With DFT (PBEsol), we obtain for wurtzite silicon carbide (-1% biaxial strain in the (11-20) plane) (remark: without LO-TO splitting) a highest optical phonon frequency at Γ of 847 cm-1. Experimentally, unstrained SiC (3-layer polytype, F-43m) has a highest zone-centre phonon of 795 cm⁻¹ (Raman).